DFT results

In the lab, GeO2 (phase not stated) shows a formation enthalpy of -580 kJ/mol (298 K). At the DFT-r2SCAN level, germania [Ibam, orthorhombic] shows an energy of formation of -1.7 eV/atom.

At the DFT-r2SCAN level, Fe14GaGe [P4/mmm] shows an energy of the cheapest swap of two unlike atoms of 0.01 eV.

According to HSEsol, CaSiP2 [P41212, tetragonal] has a calculated band gap of 1.6 eV.

According to a hybrid's calculation of manganese's light (HSE06 ΔSCF on r²SCAN+U's structure, scaled to measurement), ordered Cd0.25Zn0.75S [P-43m, cubic] has an energy of Mn²⁺'s emission of 2.181 eV.

At the DFT-r2SCAN level, schreibersite (Fe2NiP) shows an energy of the cheapest swap of two unlike atoms of -0.16 eV.

According to DFT-r2SCAN, Y2Zn16In [R3m, rhombohedral] has a volume of 16 Å³/atom.

At the r²SCAN+U level, a neutral Ni vacancy defect in BaSrNiWO6 [F-43m, cubic] (μ_Ni at the Ni-rich limit) shows a defect formation energy of 4.9 eV.

According to DFT-r2SCAN, Ag3B5O9 [P212121, orthorhombic] has a bulk modulus of 81 GPa.

As measured, Na3NbO4 (C2/m) has a volume of 12.25 Å³/atom (300 K, diffraction). At the r²SCAN+rVV10 level, Na3NbO4 [C2/m] shows a volume of 12 Å³/atom.

At the r²SCAN+rVV10 level, the (100) surface of Ag2HgSnTe2S2 [P1] (remark: may be polar) shows a surface energy of 0.4 J/m2.

At the DD-RSH-CAM, as a correction to r²SCAN level, CuAu-ordered GaAs0.5P0.5(112) (against: water) shows an ionisation energy by DD-RSH-CAM of 5.49 eV and an electron affinity by DD-RSH-CAM of 3.58 eV.

Experiment gives CdGa2S4 (I-4) a density of 4.03 g/cm³ (defect chalcopyrite). At the r²SCAN+rVV10 level, cadmium thiogallate (CdGa2S4) shows a density of 4.03 g/cm³, an energy above competing phases of -29 meV/atom and a cohesive energy of 3.64 eV/atom.

At the DFT-r2SCAN level, Li24TiNb7O32 [Cm, monoclinic] shows a density of 3.88 g/cm³, an energy above competing phases of 17 meV/atom and a cohesive energy of 5.39 eV/atom.

According to r²SCANh, CaAl2As2 [R-3m] has a calculated least direct gap of 1.88 eV, a density of 3.49 g/cm³ and an energy above competing phases of 31 meV/atom.

According to DD-RSH-CAM, magnesium chromate [Cmcm, orthorhombic] has a calculated band gap of 5.6 eV.

At the r²SCAN, from the Fermi surface level, Mn5Co6Ga [Cmmm, orthorhombic] shows a mean plasma frequency of 2.84 eV.

At the DFT-r2SCAN level, Mn3B(010) [Cmcm, orthorhombic] (remark: on (010), next to Mn) shows a barrier to splitting adsorbed H2O in r2SCAN of 0.72 eV, a barrier to splitting gaseous H2O in r2SCAN of 0.18 eV, an energy of H2O's fragments side by side in r2SCAN of -1.78 eV and a transition-state energy for splitting H2O in r2SCAN of 0.176 eV.

According to DFT-HSE06, MgBe2Se3 [Cc] has a net moment of 0.0 μB/atom.

At the DFT-r2SCAN level, a dilute Mg solute in Ru5Rh [Cm] shows a heat of solution of Mg of 0.25 eV, a heat of solution of Mg at saturation of 1.27 eV and a change of volume by one atom of Mg of 2.4 Å³.

At the r²SCAN+U+rVV10 level, CaCuF4(001) [I4/mcm, tetragonal] shows a surface energy of 0.8 J/m2.

At the DFT-r2SCAN level, Ba3CoO5 [I4/mcm] shows an energy of formation of -2.4 eV/atom.

Experimentally, Ga2Te3 (F-43m) has a cohesive energy of 3.04 eV per atom (heats of formation). Experimentally, Ga2Te3 (α, F-43m) has a density of 5.57 g/cm³ (300 K). At the DFT-r2SCAN level, gallium(III) telluride [Cc, monoclinic] shows a density of 5.37 g/cm³, an energy above competing phases of -2 meV/atom and a cohesive energy of 2.89 eV/atom.

According to DFT-r2SCAN, Ba2DySbO6 [Fm-3m] (remark: 4f moments left out) has a net moment of 0.0 μB/atom.

According to DFT-r2SCAN, Li5Ni2CuN3 [Amm2, orthorhombic] has an energy of formation of -0.4 eV/atom.